DFT results

r2SCAN meta-GGA gives an AlAcSi(110) slab (space group #74) a workfunction of 3.36 eV.
r2SCAN predicts that lithium-doped SnS with a dopant concentration of 10^18.82 cm⁻³, grown at 450 °C and anion share 1 has a log10 of the hole concentration in cm⁻³ of 19.93, a log10 of the compensating charge concentration in cm⁻³ of 12.36 and a μ − μ_sat of -0.374 eV.
r2SCAN+rVV10 gives Ag₂CeBa₂S₅ (space group #12) a cell volume per atom of 25.2 A^3/atom.
PBEsol gives configuration 515456 of the +2 charge state of the defect formed by inserting 1 carbon atom(s) and 2 silicon atom(s) into the Si lattice an E_rel (start = 0) of -2.69 eV.
HSE06 hybrid DFT predicts that PX-phase lead(II) titanate has a calculated E_gap of 3.45 eV.
r2SCAN+rVV10, averaged at 300 K predicts that SrPbB₂O₆ (space group #148) has an average effective mass of holes of 3.00 m₀.
DFT (PBE) predicts that a B33 PtHf(111) slab has a surface energy of 1.54 J m⁻².
r2SCAN meta-GGA predicts that an interstitial H atom in Ga₈CoDy₂ (space group #123) (remark: 4f moments left out) has an interstitial hydrogen binding energy of -0.61 eV, a V(host + one H atom) − V(host) of 5.3 Å^3 and a change in total cell magnetisation on addition of one hydrogen atom of 0.00 μ_B.
r2SCAN predicts that AlP with an InP content of 10% and beryllium doping of 10^19.34 cm⁻³, for a growth temperature of 1000 °C and an anion share of 0.7 (remark: in holes, at the solubility limit) has a log10 doping limit (cm⁻³) of 19.18.
DFT (PBE) gives a Ni₄SrCsAs₄(001) slab (space group #123) (no spin) a surface energy of 0.25 J m⁻².
r2SCAN+rVV10 gives the (111) surface of PbO2 (space group Fm-3m) a surface energy of 0.85 J m⁻².
r2SCAN meta-GGA gives Tl₂Pt₆P (space group #139) a calculated E_gap of 0.00 eV.
band alignment in G0W0 (on r2SCAN's bands) predicts that the (10-10) facet of sodium hexafluoroplumbate(IV) (space group #162) has a G₀W₀ ionisation potential (IP) of 10.79 eV and a one-shot GW electron affinity at the most stable facet of 3.01 eV.
r2SCAN meta-GGA predicts that L12 Pt₃Tm (remark: 4f levels left out) has a calculated E_gap of 0.00 eV.
In the lab, ZnSe (F-43m) shows a density of 5.265 g/cm³ and a cohesive energy of 2.58 eV per atom (bulk 3D crystal). r2SCAN+rVV10 gives zinc monoselenide (space group #129) a crystallographic density Dx of 5.38 g/cm³, an energy relative to competing phases of 189 meV per atom and a crystal binding energy relative to isolated atoms of 2.83 eV/atom.
r2SCAN meta-GGA predicts that AlN: AlN with 1 Ge, 1 O and 1 H added, and 1 Al and 2 N removed, structure ae5b60 has an E_rel (start = 0) of -1.17 eV.
r2SCAN+rVV10 gives a chalcopyrite CuBSe₂(110) slab an E_vac − E_VBM (semilocal DFT) of 4.90 eV and an electron affinity (semilocal DFT) of 3.25 eV.
HSE06 hybrid DFT predicts that Mg2OsH6 (space group P-3m1) has a calculated E_gap of 4.12 eV.
Measurements on KHgF3 (Cmmm) find a volume of 17.15 Å³/atom (diffraction). r2SCAN meta-GGA predicts that KHgF3 (space group R3m) has a cell volume per atom of 19.4 A^3/atom.
r2SCAN predicts that the WC/2.6 nm HfO₂/0.4 nm SiO₂ gate stack (cap plane: 1 Y, O plane: 2 N) has a VGS(th) of 0.224 V, a log10 of the gate leakage current density of -5.41 A/cm² and a Φm,eff of 4.43 eV.
r2SCAN+rVV10 gives Na3ScBr6 (space group R-3) a magnetic moment of 0.00 μB per atom.
r2SCAN meta-GGA gives a 3R-copper scandium oxide(01-12) slab a surface energy of 0.86 J m⁻².
DFT (PBEsol) gives CH₃-terminated Si(111) at a strain of +2.5% a ΔE_graft of 0.382 eV per site.
DFT (PBE) predicts that a CsCl-type OsTi(110) slab has a workfunction of 4.62 eV.
r2SCAN+rVV10 gives MgSnCl6 (space group P312) a formation enthalpy of -1.61 eV/atom.
r2SCAN meta-GGA gives Cu₄Sc₃Ge₄ (space group #71) a cell volume per atom of 15.7 A^3/atom.
r2SCAN+rVV10 predicts that barium diuranate (space group #139) has a crystallographic density Dx of 8.35 g/cm³, an energy relative to competing phases of 136 meV per atom and a crystal binding energy relative to isolated atoms of 6.69 eV/atom.
HSE06 hybrid DFT gives Ba₆SrO₁₂ (space group #8) a calculated direct band gap of 3.63 eV.
DFT (PBEsol) gives Ag3SBr (space group Fmm2) a crystallographic density Dx of 6.84 g/cm³.
r2SCAN+rVV10 gives a Cd₃HgLi₈Cl₁₆(001) slab (space group #6) (another cut) a surface energy of 0.24 J m⁻².
RPBE gives a ZnIr₃B₂(001) slab (space group #131) a RPBE Ead(CH₃) of 0.81 eV, a ΔE_C (RPBE) of 3.88 eV and a RPBE adsorption energy of C relative to that of CH₃ of 3.07 eV.
DFT (PBE) gives a surface of HO–Si–Si(O)–SH dimers at a strain of +0.5% a strain and steric energy penalty of 0.87 eV per dimer and an ionisation energy of 4.83 eV.